Q: What does PBEsol give for MoO6Re [P4mm]?
A: The density is 5.814 g/cm³, the mean distance to the nearest neighbour is 1.841 Å, the lattice constant a is 5.330 Å, the lattice constant c is 3.801 Å and the mean distance from the Re site to its 5 nearest neighbours is 1.863 Å.

Task: estimate the r2SCAN result for cubic sodium tungsten bronze Na3O12W4 [Im-3m].
Answer: calculated band gap 0.00 eV

When GeS2 (I-42d) is measured, the volume is 22.88 Å³/atom (diffraction).
Q: What does PET-OMAD-S (machine-learned potential) give for GeS2 [P42/mnm]?
A: The volume is 19.6 Å³/atom.

Q: What does PET-MAD-S 1.6 (machine-learned potential) give for ordered Sc0.5Al0.5N [P4/mmm] (-1% biaxial strain in the (001) plane)?
A: The volume is 9.8 Å³/atom.